First-principles data

With DFT (PBEsol), we obtain for CoNi3Si4 in Pm, monoclinic ((010) biaxial strain, ε = +3%) a DOS near E_F (about ±0.2 eV) of 0.326 states/eV per atom, a ΔE vs. the undeformed cell of 6.037 meV per atom and an average in-plane normal stress (+ tensile, − compressive) of 3.347 GPa. Calculations on TaMoCo4 in F-43m, cubic with EAM (force field) (remark: without LO-TO splitting) yield a highest phonon wavenumber at q = 0 (without LO–TO splitting) of 425 cm^-1. With vdW-DF2, we obtain for MgSnO3 in Pca2_1, orthorhombic an average electron effective mass of 0.26 m₀. Calculations on CdZn2STe2 in Cm, monoclinic with DFT (PBEsol) yield an E_form of -0.48 eV atom⁻¹. With DFT (PBE), we obtain for CuGaSiO4 in Cc (+0.5% biaxial strain in the (001) plane) a calculated band gap E_g of 0.76 eV. As measured, HgCl (I4/mmm) has a density of 7.15 g/cm³ (tetragonal, 293 K) and a = 4.47, c = 10.91 Å (D3_1 type). With r2SCAN+D3(BJ), we obtain for HgCl in I4/mmm, tetragonal a ρ_calc of 7.194 g/cm3, a mean NN distance of 2.458 angstrom, a cell length a of 4.442 angstrom, a lattice constant c of 11.04 angstrom and a first-shell ⟨d⟩ at the Cl site of 2.458 angstrom. Calculations on ScAu2FeO4 in C2/m, monoclinic ((001) biaxial strain, ε = -1%) with PBE0 yield a largest local magnetic moment (spin contribution) of 4.202 Bohr magnetons. Calculations on Ti2TaNbCo8 in R3m, rhombohedral (external pressure of 7.5 GPa) with PET-OMat-S (machine-learned potential) yield an average volume per atom of 12.0 Å^3/atom. Experiment gives PbCl2 (Pnma) a band gap of 4.86 eV (probably a direct gap, at an unstated temperature, from optical spectra, on microcrystals embedded in NaCl). With r2SCAN meta-GGA, we obtain for PbCl2 in Fm-3m (+1.5% uniaxial strain along [110]) a calculated direct gap E_g,dir of 4.418 eV. With PBE+D3(BJ), we obtain for TaMoS2Te2 in P3m1, trigonal ((0001) biaxial strain, ε = +2.4%) an average volume per atom of 22.0 Å^3/atom. With DFT (PBE), we obtain for V3Co2NiSi3 in P3m1, trigonal (+1.6% strain along [1-100], no Poisson relaxation) a mean NN distance of 2.344 angstrom, a shortest Ni nearest-neighbour distance of 2.347 angstrom and a distance from nickel to the furthest atom in its first coordination sphere of 2.584 angstrom. With SevenNet-0+D3(BJ) (machine-learned potential), we obtain for MgMnS2 in P-4m2, tetragonal an E_form of -1.08 eV atom⁻¹.